Calculated properties

compound, symmetry, case, method, remark, result, experiment
calcium carbodiimide, #166, uniaxially strained by -2.4% along [11-20], DFT (PBE), without LO-TO splitting, top zone-centre optical mode 2056 cm⁻¹, "unstrained CaCN2 (R-3m): highest zone-centre phonon = 2031 cm⁻¹ (powder, IR absorption)"
NbCrGe, P-62m, +3% uniaxial strain along [0001], PET-MAD-S 1.6 (machine-learned potential), -, volume 15 Å³/atom, -